Simulation summary

SrHg3Ti4O12 (R-3) | r2SCAN | calculated E_gap 2.5 eV
ordered Ag3Sn1.5Ge1.5Si2P6 (Cm) | r²SCAN+rVV10 | calculated E_gap 0.3 eV
AlSbO4 (Cmm2) | HSE06 | calculated E_gap 1.4 eV
TaOBr2 (Pmmn) | HSE06 | calculated E_gap 1.8 eV
InGe2P (Pmn21) | DD-r²SCANH with spin-orbit coupling | calculated E_gap 0.9 eV
half-Heusler NbFeSb | DD-r²SCANH with spin-orbit coupling | calculated E_gap 1.0 eV; vs measured: band gap = 0.51 eV (at an unstated temperature, from high-temperature transport measurements)
rhombohedral Sb2Te3 (R-3m) | HSE06 (remark: without spin-orbit coupling) | calculated E_gap 0.5 eV; vs measured: band gap = 0.3 eV (tetradymite, 298 K)
LiAg2SbSeS3 (P1) | HSE06 | calculated E_gap 1.7 eV
RuBr2 (P-3m1) | HSE06 | calculated E_gap 2.4 eV
MnAlSi (P4/mmm) | r²SCAN+rVV10 | calculated E_gap 0.1 eV
AgPtRhO4 (P2/m) | HSE06 | calculated E_gap 2.7 eV
RuZn5 (I4), no spin | r2SCAN | calculated E_gap 0.0 eV
Zn2Te3I4 (P-3m1) | r²SCAN+D4 | calculated E_gap 0.8 eV
Be2Ge5N8 (C2/m) | HSE06 | calculated E_gap 3.9 eV
ScSbS3 (Pnma) | DD-r²SCANH with spin-orbit coupling | calculated E_gap 2.3 eV
LaLuWB6 (Pbam) | HSE06 | calculated E_gap 0.0 eV
Ti2N2F (C2/m) | r2SCAN | calculated E_gap 0.0 eV
Au2InSb (P-6m2) | r2SCAN | calculated E_gap 0.0 eV
MoNO2F5 (P1) | HSE06 | calculated E_gap 5.3 eV
BaS7 (C2) | r2SCAN | calculated E_gap 2.0 eV
AlBO3 (P6322) | HSE06 | calculated E_gap 5.5 eV
Bi2Ti2O7 (Ima2) | HSE06 | calculated E_gap 3.8 eV; vs measured: Bi2Ti2O7 (pyrochlore, Fd-3m): band gap = 2.8 eV (approximate)
Cs2PdC2 (P-3m1) | r²SCAN+rVV10 | calculated E_gap 1.9 eV
Al2O3 (C2/m) | r2SCAN | calculated E_gap 4.7 eV; vs measured: Al2O3 (R-3c): band gap = 9.0 eV